We ran DFT-PBEsol on HgS3Zn2 (I-4m2, tetragonal) and found that its bulk elastic modulus is 72 GPa.
We ran DFT-PBEsol on boron nitride (F-43m, cubic) (uniaxial strain ∥ [110]: -2%) and found that its bulk elastic modulus is 408 GPa. Experimentally, unstrained BN (cubic, F-43m) has a bulk modulus of 369 GPa.
We ran DFT-PBEsol on hexagonal close-packed silver (hexagonal close-packed starting structure) and found that its density is 10.73 g/cm^3, its average nearest-neighbour interatomic distance is 2.868 Å, its unit-cell edge length a is 2.870 Å, its c-axis lattice parameter is 4.681 Å and its closest interatomic contact involving silver is 2.868 Å. Measurements on it find a = 2.93, c = 4.79 Å (diffraction). Measurements on Ag (Fm-3m) find a density of 10.492 g/cm³ (293 K, annealed).
We ran DFT-PBEsol on C2K2Pt (P-3m1, trigonal) and found that its calculated energy gap is 0.9 eV.
We ran DFT-PBE on PtZn (P-6m2, hexagonal) and found that its electronic DOS in a window of about ±0.2 eV centered on the Fermi energy is 0.494 states/eV per atom, its average electron speed at the Fermi level is 7.181 10⁵ m/s, its Drude ħω_p (rms average over x, y and z) is 7.726 eV, its ħω_p,ab is 7.076 eV, its ω_p ∥ c is 8.885 eV and its (ρλ)_avg over directions is 7.445 10⁻¹⁶ Ω m².
When beta-tin (+2% isotropic strain within the (001) plane) is calculated with DFT-PBEsol, the in-plane ρλ product is 7.721 10⁻¹⁶ Ω m², the bulk resistivity × MFP, c direction is 9.372 10⁻¹⁶ Ω m², the elastic strain energy is 7.304 meV atom⁻¹ and the half-trace of the in-plane stress tensor (compression negative) is 2.099 GPa.
We ran PET-MAD-S 1.6+D3(BJ) (machine-learned potential) on B1 strontium sulfide (+1.5% isotropic strain within the (111) plane) and found that its Tr(κ_L)/3 at 300 K is 12.69 W m⁻¹ K⁻¹, its lattice contribution to the thermal conductivity normal to the c axis at 300 K is 12.92 W m⁻¹ K⁻¹, its lattice contribution to the c-axis thermal conductivity at 300 K is 12.23 W m⁻¹ K⁻¹ and its mean phonon thermal conductivity κ_ph at 300 K, excluding phonon-isotope scattering is 12.78 W m⁻¹ K⁻¹.
We ran DFT (r2SCAN) on rhenium (Im-3m, cubic) and found that its average volume per atom is 15 Å³/atom. In experiments on Re (P63/mmc), the volume is 14.71 Å³/atom (diffraction).
When wurtzite BP (P63mc) (+2% biaxial strain in the (0001) plane, other dimensions held) is calculated with GFN1-xTB (tight binding) (remark: without LO-TO splitting), the highest phonon wavenumber at q = 0 (without LO–TO splitting) is 764 cm^-1. In the lab, unstrained BP (zinc blende, F-43m) shows a highest zone-centre phonon of 794 cm⁻¹ (300 K, Raman scattering).
We ran DFT-PBEsol on half-Heusler AuMgSn and found that its density is 8.550 g/cm^3, its average nearest-neighbour interatomic distance is 2.778 Å, its unit-cell edge length a is 6.416 Å and its average distance from the Au site to its 8 nearest neighbors is 2.778 Å. Experiment gives it a = 6.41 Å (diffraction).
When BeHgTe3Zn (P3m1, trigonal) is calculated with DFT-PBE, the electron effective mass is 0.06 m₀.
We ran DFT-PBEsol on CNNaO (R3m, rhombohedral) (remark: without LO-TO splitting) and found that its highest phonon wavenumber at q = 0 (without LO–TO splitting) is 2267 cm^-1.
We ran DFT-PBEsol on Pt2Y (Fd-3m, cubic) (constrained to the LaPt2 lattice) and found that its electronic DOS in a window of about ±0.2 eV centered on the Fermi energy is 0.594 states/eV per atom, its Drude ħω_p (rms average over x, y and z) is 3.634 eV and its (ρλ)_avg over directions is 17.03 10⁻¹⁶ Ω m².
When antifluorite lithium selenide (uniaxial strain ∥ [001]: +0.8%) is calculated with HSE06@PBE, the calculated energy gap is 3.8 eV.
When zinc-blende indium phosphide (at 2 GPa) is calculated with DFT-PBEsol, the C44 is 43.68 GPa, the Poisson's ratio ν_H in the Hill approximation is 0.315, the v_L (polycrystal) is 4.917 km s⁻¹, the v_t (polycrystal) is 2.556 km s⁻¹ and the Debye temperature from elastic wave velocities is 292.7 K. As measured, InP (F-43m) at ambient pressure has a Poisson's ratio of 0.36, a transverse speed of sound of 3.08 km/s and a Debye temperature of 322 K (referred to 0 K). As measured, InP (cubic ZnS structure, F-43m) at ambient pressure has a C44 of 46 GPa. As measured, InP (zincblende, F-43m) at ambient pressure has a longitudinal speed of sound of 5.13 km/s (300 K).
We ran PET-OMAD-S (machine-learned potential) on CsTe2Y (R-3m, rhombohedral) (remark: without LO-TO splitting) and found that its highest phonon wavenumber at q = 0 (without LO–TO splitting) is 176 cm^-1.